Compound; Space group; Method; Volume by a learned potential, on a structure that it relaxed and DFT didn't [Å³ per atom]; Formation energy by a learned potential, on a structure that it relaxed and DFT didn't [eV per atom]; Energy above rivals by a learned potential, on a structure that it relaxed and DFT didn't [meV per atom]; lab value
Ni3Sb; Pm-3m; a learned potential, on a structure that the potential relaxed and DFT didn't; 12.57; -0.225; 12; "Ni3Sb (Pmmn): volume = 13.02 Å³/atom (diffraction); Ni3Sb (δ, Pmmn): formation enthalpy = -75.3 kJ/mol"
Cu2Co2Te5Se; Pmmn, no. 59; a learned potential, on a structure that the potential relaxed and DFT didn't; 21.97; -0.162; 67; -
intermetallic Sr4IrIn12; Im-3m, no. 229; a learned potential, on a structure that the potential relaxed and DFT didn't; 25.86; -0.376; 70; -
hafnium mononitride; P63/mmc, no. 194; a learned potential, on a structure that the potential relaxed and DFT didn't; 11.77; -1.748; 158; "HfN (B1, Fm-3m): formation enthalpy = -88.2 kcal/mol (298 K); HfN (Fm-3m): volume = 11.53 Å³/atom (diffraction)"
intermetallic Pt2Sn; I4/mmm, no. 139; a learned potential, on a structure that the potential relaxed and DFT didn't; 18.76; -0.328; 149; -
BaYZr3Ru2SnS; P4/nmm, no. 129; a learned potential, on a structure that the potential relaxed and DFT didn't; 23.53; -1.040; 64; -
Li2Cr3VO8; R-3m; a learned potential, on a structure that the potential relaxed and DFT didn't; 9.85; -2.355; 47; -
intermetallic K2Pt3Cu; R-3m, no. 166; a learned potential, on a structure that the potential relaxed and DFT didn't; 18.79; -0.028; 96; -
Ga4O5; P-1; a learned potential, on a structure that the potential relaxed and DFT didn't; 11.14; -1.982; 129; -
NaSr2AsO4; Pmn21, no. 31; a learned potential, on a structure that the potential relaxed and DFT didn't; 15.44; -2.488; -17; -
intermetallic RbCuAu5; Pnma, no. 62; a learned potential, on a structure that the potential relaxed and DFT didn't; 19.37; 0.048; 148; -
holmium scandium selenide (Ho3Sc4Se2); I4/mmm, no. 139; a learned potential, on a structure that the potential relaxed and DFT didn't; 25.15; -0.833; 64; -
strontium bismuth copper oxide (Sr7BiCu24O32); Pmm2, no. 25; a learned potential, on a structure that the potential relaxed and DFT didn't; 13.05; -1.251; 59; -
intermetallic Ni3Os2Al6; Immm, no. 71; a learned potential, on a structure that the potential relaxed and DFT didn't; 13.29; -0.551; 65; -
bismuth gallium oxide (BiGaO3); Pnma, no. 62; a learned potential, on a structure that the potential relaxed and DFT didn't; 11.49; -1.659; 82; -
NbVCSe2; P3m1, no. 156; a learned potential, on a structure that the potential relaxed and DFT didn't; 15.91; -0.785; 73; -